[PBE+D3] InTe in P6_3/mmc: calculated band gap = 0.17 eV [measured: InTe (P63/mmc): band gap 1.8 eV (film, 2 layers, scanning tunnelling spectroscopy)]